DFT results

Within PET-OMat-S (machine-learned potential), monoclinic Al₄N₂PAs in Pm is found to have an E_form of -0.62 eV atom⁻¹.
PbTeO3 in P21/m (+2% uniaxial strain along [010], other dimensions held) was studied in HSE06@PBE, where its calculated bandgap equals 3.48 eV.
Within rigid-ion Morse (force field), monoclinic ZrAl₂BaO₆ in P2₁/m (under an applied pressure of 1.5 GPa) is found to have a V/N of 13.1 Å³ per atom.
orthorhombic Ti₃HfN₂ in Amm2 (biaxial ε∥ = -0.5%, (010) plane) was studied in GGA-PBE, where its average DOS within approximately ±0.2 eV of the Fermi level equals 0.464 states/eV per atom.
Within GGA-PBE, PbHfO3 in Pbam is found to have a V/N of 14.3 Å³ per atom. As measured, it has a volume of 13.97 Å³/atom (diffraction).
rhombohedral In₂SeS in R3m was studied in PBE+D3(BJ), where its a equals 3.960 angstrom, its lattice constant c equals 24.54 angstrom, its crystallographic density Dx equals 5.094 g/cm³, its average nearest-neighbor distance ⟨dNN⟩ equals 2.598 angstrom, its shortest Se–neighbor distance in the first coordination shell equals 2.641 angstrom and its maximum first-shell bond length around selenium equals 2.641 angstrom.
Within PET-OMat-S (machine-learned potential), rhombohedral Fe₃RuSi₄ in R3 (biaxial ε∥ = -1%, (0001) plane) is found to have an energy difference ΔE with respect to the unstrained lattice of 3.111 meV atom⁻¹ and a half-trace of the in-plane stress tensor (compression negative) of -4.343 GPa.
Within PET-OMat-S (machine-learned potential), rhombohedral ZnSiSb₂ in R3m is found to have a shear modulus (VRH average) of 17.49 GPa, a polycrystalline Young's modulus (Hill) of 46.42 GPa, an elastic stiffness coefficient c11 of 72.32 GPa, an elastic stiffness coefficient c12 of 42.60 GPa, an elastic stiffness coefficient c13 of 24.68 GPa and an elastic stiffness coefficient c33 of 74.79 GPa.